Calculated properties

compound  symmetry  system  method  remark  result  measured
AgInSeS  Cc  -  r²SCAN+rVV10, quasi-harmonic to first order  -  axial thermal expansivity (1/c)(dc/dT) at 300 K from the r2SCAN meta-GGA 1.5 ppm/°C  -
LaMgGeSi  I4<sub>1</sub>/amd  -  r2SCAN  -  spectral width of the hyperbolic region 0.00 eV; C* 1; CIE L* 76; CIELAB a* 1; colour coordinate b* 0.0; minimum principal-axis plasma energy ħω_p,min 2.18 eV  -
L12 CuAu<sub>3</sub>  -  -  r2SCAN  -  volume per atom 16.1 Å³ per atom  volume 15.58 Å³/atom (diffraction)
Ti5Mo3  Pmm2  -  r2SCAN  -  net magnetic moment μ 0.00 μB/atom  -
Heusler Co2NbAl  Fm-3m  -  r2SCAN  -  volume per atom 13.1 Å³ per atom  -
MgNiP2O7  C2  -  derived from displacements and Berry phases for the dielectric response (r²SCAN+U)  -  mean polar phonon frequency 203 cm⁻¹  -
ZnPt3O6  Cmmm  -  r²SCAN+rVV10  -  G-modulus 68 GPa; E 185 GPa  -
NbMo<sub>6</sub>  R-3m  (11-23) surface  r2SCAN  -  specific surface energy 3.27 J/m2  -
YSbO<sub>4</sub>  P-1  -  Boltzmann equation in r²SCAN  -  off-diagonal fraction κ<sub>OD</sub>/κ<sub>L</sub> at 300 K (BTE, r2SCAN) 7.72 %; ratio of maximum to minimum directional lattice thermal conductivity at 300 K from the Boltzmann transport equation with the r2SCAN functional 1.49; lattice contribution to the thermal conductivity along the least conducting axis at 300 K, calculated by solving the BTE with the r²SCAN functional 4.34 W m⁻¹ K⁻¹; r2SCAN Boltzmann-equation mean phonon linewidth relative to frequency at 300 K 1.49 %; lattice thermal conductivity (κ<sub>xx</sub> + κ<sub>yy</sub> + κ<sub>zz</sub>)/3 at 300 K in r2SCAN 5.61 W m⁻¹ K⁻¹  -
Sr<sub>2</sub>Ga<sub>2</sub>S<sub>5</sub>  Pbca  -  HSE06  -  calculated E<sub>g</sub>^dir 3.72 eV; calculated band gap with SOC 3.72 eV  -
BiMg2FeO6  R3  (10-17) surface  r2SCAN  may be polar  specific surface energy 1.34 J/m2  -
9R Li  R-3m  (11-20) surface  r2SCAN  -  specific surface energy 0.50 J/m2  -
Cs<sub>2</sub>NiCl<sub>5</sub>  P4/mmm  -  r2SCAN  -  E<sub>f</sub> -1.59 eV/atom  -
MgCdSn<sub>2</sub>P<sub>4</sub>  I-4  -  phonons at Γ and the response to a field (r²SCAN+rVV10)  -  ε<sub>s</sub> (AMSET input) 11.7; effective polar-optical-phonon (POP) energy 40 meV  -
ordered In<sub>0.75</sub>Ga<sub>0.25</sub>P  P-43m  -  r²SCAN+rVV10  -  E<sub>f</sub> -0.38 eV/atom  -
PHS<sub>2</sub>  Pna2<sub>1</sub>  -  r2SCAN  -  calculated E<sub>g</sub>^dir 2.81 eV  -
LaCrOSe<sub>2</sub>  Pnma  -  r2SCAN  the magnetic order is undecided  net magnetic moment μ 0.60 μB/atom  -
Ti<sub>2</sub>SnO<sub>6</sub>  P-31m  -  Boltzmann equation in r²SCAN  -  off-diagonal fraction κ<sub>OD</sub>/κ<sub>L</sub> at 300 K (BTE, r2SCAN) 7.66 %; ratio of maximum to minimum directional lattice thermal conductivity at 300 K from the Boltzmann transport equation with the r2SCAN functional 1.04; lattice contribution to the thermal conductivity along the least conducting axis at 300 K, calculated by solving the BTE with the r²SCAN functional 7.93 W m⁻¹ K⁻¹; mean phonon Γ/ω (r2SCAN, 300 K) 5.5 %; average κ<sub>L</sub> at 300 K (BTE, r2SCAN) 8.17 W m⁻¹ K⁻¹  -
PdAu4In2  I4/mmm  -  r2SCAN  -  volume per atom 18.2 Å³ per atom  -
Li<sub>5</sub>InS<sub>4</sub>  Pmmn  -  r²SCAN+rVV10  -  net magnetic moment μ 0.00 μB/atom  -
Cs2Cd3Te4  Ibam  -  HSE06  -  calculated VBM–CBM gap 2.49 eV  band gap 2.45 eV (single crystal, direct, undoped)
ordered MgSe<sub>0.8</sub>S<sub>0.2</sub>  Cmc2<sub>1</sub>  -  HSEsol  -  calculated E<sub>g</sub>^dir 3.66 eV; density 3.11 g/cm^3; energy relative to competing phases 33 meV atom⁻¹  -
wurtzite InN  P6<sub>3</sub>mc  (21-30) surface  r2SCAN  -  specific surface energy 1.53 J/m2  -
LiSn  Fd-3m  -  r²SCAN+rVV10  -  E<sub>f</sub> -0.16 eV/atom  LiSn (ζ): formation enthalpy -70.2 kJ/mol